Simulation summary

Task: estimate the HSEsol result for Ba(IO3)2·H2O (space group C2/c, no. 15).
Answer: lattice constant a 13.078 Å, lattice constant b 7.961 Å, lattice constant c 8.846 Å and cell angle β 131.15 degrees
In the lab, it shows b = 7.981 Å (single crystal, 295 K, single-crystal X-ray diffraction, on the paper's own axes).

Q: What does r²SCAN0 give for vanadium oxide (V4O7) (space group P-1, no. 2)?
A: The calculated least direct gap is 3.37 eV.
In experiments on V4O7 (P-1), the band gap is 0.15 eV.